LaCoNb2O7Cl (P4/mmm): calculated and measured properties

Lattice constant a. Measurements give 3.908 Å (295 K, powder X-ray diffraction). Calculations give 3.857 Å with r2SCAN meta-GGA.

Lattice constant c. Measurements give 11.63 Å (295 K, powder X-ray diffraction). Calculations give 11.87 Å with r2SCAN meta-GGA.